| formula | space group | system | functional | result | experimental value |
|---|---|---|---|---|---|
| ErMg2S3 | P-3m1 | - | r2SCAN | volume 18.5 Å³ per atom | - |
| Mg2InH | P4/nmm | - | r2SCAN | shear modulus 19 GPa; Young's modulus 50 GPa | - |
| NaVO2 | R-3m | - | HSE06 | computed least direct gap 3.01 eV | - |
| C40 niobium disilicide | P6222 | - | r2SCAN | bulk modulus 184 GPa | bulk modulus 191.5 GPa (single crystal, resonant ultrasound spectroscopy) |
| Eu2FeH6 | Fm-3m | - | r2SCAN | largest atomic moment 6.72 μB; magnetisation 1.70 T; lead of parallel spins over the best other order 17 meV per magnetic atom | - |
| Be12SiB6 | Pmm2 | - | r²SCAN, for the best-conducting or the mean polarisation | energy of the lowest plasmon for the best-conducting or the mean polarisation 2.13 eV | - |
| Sc2AsTe | P63/mmc | - | r²SCAN+rVV10 | energy of formation -1.57 eV per atom | - |
| Tl2CuCdScTe4 | P3m1 | temperature: 600, bands: hse06, carriers: holes, doping: 19 | AMSET without the carriers' screening of phonons (r²SCAN's bands fitted to HSE06's, with spin-orbit coupling) | mobility of holes at 600 K by AMSET 17 cm²/(V s); mobility of holes at 600 K by AMSET along the second-best axis 19 cm²/(V s); share of polar phonons in the pure crystal's scattering of holes at 600 K 94 %; rate at which polar phonons scatter holes in the pure crystal at 600 K 202.3 per ps; mobility with 10¹⁹ holes per cm³ at 600 K by AMSET 17 cm²/(V s); conductivity with 10¹⁹ holes per cm³ at 600 K by AMSET 26 S/cm | - |
| Mg4BeSi10O25 | P2/c | - | r2SCAN | energy of formation -3.01 eV per atom | - |
| FeSbO2F2 | C2/c | - | r²SCAN+U | energy of formation -2.08 eV per atom | - |
| Sc5SiS4 | I4/m | - | r2SCAN | net moment 0.00 μB per atom | - |
| PaOs3B | Pm-3m | (221) face | r2SCAN | surface energy 2.78 J/m² | - |
| ZnAl2SiN4 | Pmn21 | gap: G0W0 | MPB, on r²SCAN with the gap of G0W0@r²SCAN | shortest wavelength at which a waveguide's dispersion is anomalous 522 nm | - |
| MgCd2Sb2 | I41/acd | - | HSE06 | computed band gap 0.78 eV | - |
| KNaMg2H2F4 | Cmmm | - | r²SCAN+rVV10 | energy of formation -2.47 eV per atom | - |
| WMoS4 | P-3m1 | - | r²SCAN+rVV10 | energy of formation -0.95 eV per atom | - |